Formula, Symmetry, Case, Method, Electron effective mass m* [m_e], expt.
MgCd5S5Se, P31m, -, rSCAN, 0.17, -
InAlPAs, Pmm2, +2% uniaxial strain along [100], DFT-PBEsol, 0.10, -
wurtzite InP, P6_3mc, -, PBE+D4, 0.05, "InP (P63mc): electron mass 0.078 m_e (nanostructure, along c, magneto-photoluminescence up to 29 T)"
HfZr4O10, Immm, -, DFT-PBEsol, 0.79, -
Zr2HfTiO8, Immm, -0.8% biaxial strain in the (001) plane, DFT-PBEsol, 1.14, -
PbSb2O6-type SrSb2O6, P-31m, -, DFT-PBEsol, 0.40, -
TaNbSb2O10, Pm, -1.2% biaxial strain in the (001) plane, vdW-DF-C09, 0.50, -
AgNaBr2, P4/mmm, -, DFT (r2SCAN), 0.24, -